Simulation summary

formula, symmetry, system, theory, remark, result, observed
Sn₂Ni₃Ag₂, C2/m, "-3.6% biaxial strain in (001), no Poisson relaxation", DFT-PBEsol, -, mean distance to the nearest neighbour 2.490 Å; shortest distance from Ni to its first shell of neighbours 2.475 Å; longest distance from Ni to its first shell of neighbours 2.665 Å, -
WSSe, Cm, under biaxial strain of +0.8% in the (100) plane, PBE+D3(BJ), doubtful, mean electron effective mass 0.50 electron masses, -
TaLaSr₂O₆, Pmm2, at 2 GPa, DFT-PBEsol, -, volume 16.5 Å³ per atom, -
GeVCSn, P4̄m2, -, DFT-PBEsol, -, net magnetic moment 0.24 μB per atom, -
Bi₂CuS₄, -, sheet, WC, -, calculated band gap 0.00 eV, -
HfIn₂MgO₆, P3̄m1, under uniaxial strain of +2.25% in the [112̄0] direction, DFT-PBEsol, -, lowest optical phonon at the zone centre (negative if imaginary) 65.08 cm⁻¹; mean electronic relative permittivity 4.896; long-wavelength refractive index (mean over directions) 2.213, -
PbSn₄Ge₅, R3m, -, DFT-PBEsol, -, volume 29.3 Å³ per atom, -
Ni₃Nb, Pmmn, under biaxial strain of +2.4% in the (010) plane, revTPSS, -, calculated band gap 0.00 eV, -
Nb₂TaTi₂N₅, C2/m, -, DFT-PBEsol, -, lattice constant a 10.13 Å; lattice constant b 3.037 Å; lattice constant c 7.523 Å; density 8.805 g/cm³; mean distance to the nearest neighbour 2.126 Å; β of the conventional cell 119.7 °, -
In₈SeS₄Te₃, Cmm2, under uniaxial strain of +0.75% in the [001] direction, DFT-PBEsol, -, lattice constant a 6.756 Å; lattice constant b 11.41 Å; lattice constant c 11.29 Å; density 5.755 g/cm³; mean distance to the nearest neighbour 2.766 Å; shortest distance from In to its first shell of neighbours 2.499 Å, -
cubic TiBaO₃, -, -, PET-OMAD-S (machine-learned potential), -, volume 12.6 Å³ per atom, volume 12.86 Å³/atom (diffraction)
Zr₂LaNaO₆, I4̄2m, under biaxial strain of -1% in the (001) plane, DFT-PBE, -, volume 13.5 Å³ per atom, -